Co₂AsO₆ (space group P-31m) by DFT (PBEsol) -> V/N 8.6 Å³/atom
Hf₂TiSSe₅ (space group P3m1) by rev-vdW-DF2 -> V/N 23.3 Å³/atom
LaYFe₂CSi₂ (space group Cm), -1.2% uniaxial strain along [010] by HSE06 hybrid DFT -> V/N 16.1 Å³/atom
MnNi₆Zn (space group P4/mmm) by r2SCAN meta-GGA -> V/N 11.1 Å³/atom
TiC (space group P63/mmc), at 6 GPa by SCAN -> V/N 10.5 Å³/atom [observed: TiC (Fm-3m) at ambient pressure: volume = 10.13 Å³/atom (diffraction)]
Co₂Cu₇Sn₃ (space group Imm2) by MACE-MPA-0 (machine-learned potential) -> V/N 13.9 Å³/atom
HgO (space group P6₃mc) by MACE-MPA-0 (machine-learned potential) (remark: doubtful: it relaxed to a cell whose proportions differ from the given one's by over 8%) -> V/N 18.7 Å³/atom [observed: HgO (Imm2): volume = 16.13 Å³/atom (diffraction)]
Cs₂BaCd₂Se₄ (space group C2/m) by DFT (PBEsol) -> V/N 34.2 Å³/atom
TlI-type SnS, +2% biaxial strain in the (010) plane by MACE-MPA-0 (machine-learned potential) -> V/N 26.2 Å³/atom [observed: unstrained SnS (Pnma): volume = 24.19 Å³/atom (diffraction)]
NiAg₂CuAl₄ (space group P3m1) by DFT (PBEsol) -> V/N 14.9 Å³/atom
Li₂TiI₆ (space group P-31m) by r2SCAN+D3(BJ) -> V/N 32.4 Å³/atom
theta-MnN (space group I4/mmm) by DFT (PBEsol) -> V/N 8.5 Å³/atom
Ti₂Nb₂Ge₃ (space group R-3m) by r2SCAN meta-GGA -> V/N 18.0 Å³/atom
In5CN4 (space group I4/m), +0.75% biaxial strain in the (110) plane by CHGNet 0.3.0 (machine-learned potential) -> V/N 13.8 Å³/atom
Co4NiCu (space group P3m1) by DFT-LDA -> V/N 10.2 Å³/atom
Ni₃CuInBi (space group P3m1) by DFT (PBEsol) -> V/N 14.4 Å³/atom
fergusonite GdTaO₄ (space group C2/c) by SevenNet-0 (machine-learned potential) -> V/N 13.0 Å³/atom [observed: GdTaO4 (P2/c): volume = 12.61 Å³/atom (diffraction)]
Fe5Co4Pd (space group P4/mmm) by DFT (PBEsol) -> V/N 11.4 Å³/atom
C₈H₁₀N₂ (space group P2₁/c) by PET-MAD-S 1.6+D3(BJ) (machine-learned potential) -> V/N 8.8 Å³/atom [observed: volume = 9.35 Å³/atom (295 K, diffraction)]
Zr₃Co₃Zn₂Hg (space group Amm2), Pm order with 50% unlike pairs by MACE-MPA-0 (machine-learned potential) -> V/N 16.3 Å³/atom
C4H20Al4Cl2P2O6 (space group P-1) by SevenNet-l3i5+D3(BJ) (machine-learned potential) -> V/N 10.7 Å³/atom
tetragonal LiYO₂ by MACE-MPA-0 (machine-learned potential) -> V/N 13.0 Å³/atom [observed: LiYO2 (P21/c): volume = 12.87 Å³/atom (diffraction)]
Bi₂AlS₄I (space group C2/m), -2% biaxial strain in the (001) plane by DFT (PBEsol) -> V/N 24.9 Å³/atom
AlCl₃ (space group C2/c), at 2 GPa by MACE-MPA-0+D3(BJ) (machine-learned potential) -> V/N 23.6 Å³/atom [observed: AlCl3 (C2/m) at ambient pressure: volume = 22.09 Å³/atom (diffraction)]
Pb2ZnF6 (space group I4/mmm) by SevenNet-l3i5 (machine-learned potential) -> V/N 14.6 Å³/atom
C₂Cl₄N₃P (space group Cmcm), +1% biaxial strain in the (001) plane by HSE06+D3 -> V/N 20.9 Å³/atom
HfNi₆Ge₆ (space group P6/mmm), +1.5% biaxial strain in the (0001) plane by r2SCAN+SOC -> V/N 13.5 Å³/atom
Sc₅CoGa₄ (space group P4/mmm), -1% biaxial strain in the (001) plane by SevenNet-0 (machine-learned potential) -> V/N 18.4 Å³/atom
LaGeTaO6 (space group P42nm) by r2SCAN meta-GGA -> V/N 12.6 Å³/atom
ScGe₂ (space group Cmcm) by GAM (remark: doubtful: it relaxed to a cell whose proportions differ from the given one's by over 8%) -> V/N 17.8 Å³/atom
UGeO₄ (space group I4₁/amd) by MACE-MPA-0 (machine-learned potential) -> V/N 13.8 Å³/atom [observed: UGeO4 (I41/a): volume = 12.09 Å³/atom (diffraction)]
Au₃Sb (space group Pm-3m) by revTPSS -> V/N 18.8 Å³/atom